Simulation summary

At the rev-vdW-DF2 level, Au2ZnSnTe4 (gold zinc tin telluride) [#121] (remark: doubtful: it includes the strain energy of another functional's geometry) shows a ΔEf of -0.1 eV per atom.

At the DFT (PBEsol) level, body-centered cubic Ta shows a DOS near EF (about ±0.2 eV) of 1.306 states/eV per atom and a mean magnitude of the group velocity on the Fermi surface of 6.119 10⁵ m/s.

In experiments on unstrained Ba2ZrTiO6 (alloy, Pm-3m), the band gap is 3.3 eV (diffuse reflectance). According to DFT (r2SCAN), Ba2ZrTiO6 (barium zirconium titanium oxide) [#123] ((110) in-plane biaxial strain of -2%) has a theoretical bandgap energy of 2.7 eV.

According to PBE+D3(BJ), ordered Mg0.5Hg0.5Cl2 [#115] has a volume of 27 Å^3/atom.

In experiments on Ge3N4 (γ, Fd-3m), the bulk modulus is 296 GPa. At the DFT (PBEsol) level, Ge3N4 [#220] shows a compression modulus of 190 GPa.

According to DFT (PBEsol), cubic AlLaO3 [#221] (ε_[111] = -3%, uniaxial) has a lowest zone-centre optic mode frequency (negative when imaginary) of 149.4 cm^-1.

According to PET-OMat-S (machine-learned potential), Hf2VN3 (hafnium vanadium nitride) [#139] (remark: without LO-TO splitting) has a highest optical phonon frequency at Γ of 655 cm^-1.

At the r²SCAN+rVV10 level, ScInAsCl [#160] (P = 8 GPa) shows a volume of 24 Å^3/atom.

At the DFT (PBE) level, PbSi4C5 [R3m] shows a unit cell dimension a of 3.219 Å, a unit-cell parameter c of 39.97 Å, a volumetric mass density of 5.272 g/cm³ and a mean nearest-neighbour (NN) spacing of 1.913 Å.

At the HSE03 level, Pb2TiHfO6 (lead titanium hafnium oxide) [#123] shows a theoretical bandgap energy of 2.6 eV.

According to DFT (LDA), K2HfWF12 (potassium hafnium tungsten fluoride) [#65] has a volume of 16 Å^3/atom.

Measurements on MgSiO3 (α1) find a formation enthalpy of -1548.9 kJ/mol, or -3.2107 eV/atom (298 K). According to DFT (LDA), high-temperature clinoenstatite (MgSiO3) [#15] has a ΔEf of -3.2 eV per atom.